Simulation summary

Rh7In3 (C2/m), (110) surface, 7.7 Å film
functional: DFT-r2SCAN
electronic DOS in a window of about ±0.2 eV centered on the Fermi energy: 1.000 states/eV per atom

InGa6As6Sb (Cm), neutral Ga vacancy (site 3 of 6), 42-atom cell, from the pure elements
functional: r²SCAN+rVV10
remark: doubtful: it includes the strain energy of another functional's geometry
E_form: 3.72 eV

monoclinic wolframite-type cupric tungstate, (010) slab, thickness t = 11.0 Å
functional: DFT-HSE06
remark: not the ground state
conduction band minimum below the vacuum level: 6.33 eV

CoFe3 (Cmmm, no. 65), neutral V_{Fe} center (site 1 of 3), 32 atoms/cell
functional: r²SCAN+rVV10
electronic DOS in a window of about ±0.4 eV centered on the Fermi energy: 0.481 states/eV per atom
DOS spin polarization near E_F: -46.63 %
net spin magnetic moment per cell: 76.35 μB
maximum local spin moment: 2.912 μB

Mg3Pd, (11-20) film, about 12 Å thick, with Li for the outermost Mg
functional: DFT-PBEsol
workfunction: 3.29 eV

anticotunnite dilithium oxide, P_{O} center, 25% P doping
functional: PBEsol+D3
calculated energy separation between the highest filled and lowest empty states: 0.000 eV

Mg2Rh, (110) film, about 11 Å thick, with Al for the outermost Mg
functional: DFT-r2SCAN
workfunction: 4.63 eV

Sn3IrLa (I4mm, no. 107)
functional: DFT-PBEsol
elastic constant C33: 140.2 GPa
elastic constant C44: 14.63 GPa
Voigt-Reuss-Hill Poisson ratio ν_VRH: 0.364
polycrystalline longitudinal sound velocity: 3.671 km/s
S-wave velocity of the polycrystalline material: 1.695 km/s
Debye temperature derived from elastic moduli: 195.3 K

stannite SnHgCu2Te4, Ni_{Hg} center, 1-in-4 replacement
functional: r²SCAN+rVV10
remark: doubtful
substitution energy: 0.39 eV

Ti2CF2, neutral Ti vacancy in a sheet, 45-atom cell, from the pure elements
functional: DFT (LDA)
remark: doubtful: it includes the strain energy of another functional's geometry
E_form: 4.07 eV

D024 Pt3Ti, Ir_{Pt} center (site 2 of 2), 1-in-24 replacement
functional: DFT-PBEsol
length of lattice vector a: 5.515 Å
lattice parameter c: 8.980 Å
mean dopant–neighbour distance over the 12 closest atoms: 2.741 Å
ΔV_atom/V_atom: -0.253 %

wolframite-type gallium orthoniobate, (001) slab, thickness t = 7.4 Å
functional: HISS+SOC
calculated E_g: 5.05 eV

silicon(IV) oxide (C2, no. 5), Se_{Si} center (site 4 of 4), 12.5% Se doping
functional: AM05
calculated largest gap near E_F: 3.990 eV
calculated energy separation between the highest filled and lowest empty states: 3.990 eV
expt.: undoped SiO2 (phase not stated): band gap = 9.0 eV (300 K)

Ta3Ti5C4 (Cm, no. 8), neutral V_{Ta} center (site 1 of 3), 24 atoms/cell
functional: r²SCAN+SOC
electronic DOS in a window of about ±0.4 eV centered on the Fermi energy: 0.549 states/eV per atom

HgO (C2/c), Ag substituting for Hg, 1 in 18
functional: HSE06+D3(BJ)
calculated largest gap near E_F: 1.593 eV
calculated energy separation between the highest filled and lowest empty states: 1.593 eV
net spin magnetic moment per cell: 1 μB
maximum local spin moment: 0.460 μB
expt.: undoped HgO (Pnma): band gap = 1.9 eV (powder)

Li2SO4 (Cmcm), neutral Li-on-S antisite, 42-atom cell, from the pure elements
functional: DFT-PBEsol
remark: doubtful: the run may have ended in a false, metastable or unconverged electronic or spin state
E_form: 10.64 eV

Ni5Pd2Co2, film with its surfaces parallel to the (100) planes, approximately 10 Å thick, indexed in the ordered unit cell, with Mn on the outermost Co sites
functional: DFT-HSE06
net magnetic moment μ: 1.28 Bohr magnetons per atom

Zn2AuPdSr2 (Pmc21, no. 26)
functional: PET-OMat-S (machine-learned potential)
bulk elastic modulus: 49 GPa

Zn2PdMg4, film with its surfaces parallel to the (0001) planes, ca. 7 Å thick, in the ordered crystal's own setting
functional: DFT-PBEsol
remark: doubtful
workfunction: 3.43 eV

ordered InP0.5As0.5 (Pmm2, no. 25), neutral V_{In} center (site 2 of 5), 32-atom supercell, referenced to the pure elements
functional: AM05
remark: doubtful: it includes the strain energy of another functional's geometry
E_form: 4.04 eV

MgCu2Se2 (R-3m), (11-20) surface, 11.7 Å film
functional: DFT-r2SCAN
valence band maximum below the vacuum level: 4.97 eV

NbCaB4 (P6/mmm, no. 191), (11-20) slab, thickness t = 6.2 Å
functional: DFT-r2SCAN
electronic DOS in a window of about ±0.2 eV centered on the Fermi energy: 0.459 states/eV per atom

ytterbium dirhodium disilicide (I4/mmm, no. 139), neutral Si_{Rh} center, 25-atom supercell, referenced to the pure elements
functional: DFT-PBEsol
E_form: 2.34 eV

GaCoRuGe (F-43m, no. 216), (110) slab, thickness t = 10.4 Å
functional: AM05
electronic DOS in a window of about ±0.2 eV centered on the Fermi energy: 0.517 states/eV per atom